Crystal; Space group; System; Theory; Remark; Result; experimental value
magnesium tin nitride; P3m1; -; PET-OMat-S (machine-learned potential); -; cell volume per atom 14.5 Å³/atom; -
GaIn2SbAs2; I-4m2; -; PBE+D4; -; lowest q = 0 optical phonon frequency ν_opt (minus sign if imaginary) 34.26 1/cm; -
rock-salt GeS; Fm-3m; -; DFT (r2SCAN); -; cell volume per atom 19.5 Å³/atom; GeS (Pnma): volume = 20.48 Å³/atom (diffraction)
OsMnTi₂; Fm3̄m; at a pressure of 3 GPa; DFT (PBE); -; lowest q = 0 optical phonon frequency ν_opt (minus sign if imaginary) 204.6 1/cm; -
alpha-cesium lead trichloride; -; -; DFT (PBEsol); -; computed minimum vertical band gap 1.955 eV; -
VScSiGe; Pmc2₁; -; DFT (PBEsol); -; cell volume per atom 15.6 Å³/atom; -
ReMoW₂S₈; P3m1; -; r²SCAN+D3(BJ); doubtful: it includes the strain energy of another functional's geometry; ΔEf -0.85 eV atom⁻¹; -
Sr2Ti2P2OF2; I4/mmm; -; DFT (PBEsol); -; density of electronic states g(E) within roughly 0.2 eV on either side of the Fermi level 0.416 states/eV per atom; -
LuLi₂; Fd3̄m; -; DFT (PBEsol); -; cell volume per atom 21.7 Å³/atom; -
ZrTiSi4; F222; +0.8% biaxial strain in the (001) plane; DFT (PBE); -; "distance from Si to its farthest first-shell neighbor 3.334 angstrom; lattice strain Δd/d0 of the (001) planes -0.271 %"; -
thallium lead iodide; Pm3̄m; at a pressure of 4 GPa; MS2; -; lowest q = 0 optical phonon frequency ν_opt (minus sign if imaginary) -47.83 1/cm; -
ordered Si₀.₂₅Ge₀.₇₅; P3m1; -; SevenNet-l3i5 (machine-learned potential); -; cell volume per atom 22.9 Å³/atom; -
CdPt₂YP; P4/nmm; -; DFT (LDA); -; density of electronic states g(E) within roughly 0.2 eV on either side of the Fermi level 0.438 states/eV per atom; -
HfVN2; P4/mmm; -; DFT (PBEsol); not the ground state; magnetization M 0.32 μ_B/atom; -
Al₂NP; R3m; under biaxial strain of -1.5% in the (0001) plane; DFT (PBE); -; "total energy per atom referenced to zero strain 4.845 meV/atom; mean in-plane stress (negative in compression) -3.259 GPa"; -
cubic perovskite LaAlO₃; -; -; DFT (r2SCAN); -; me* 0.56 mₑ; -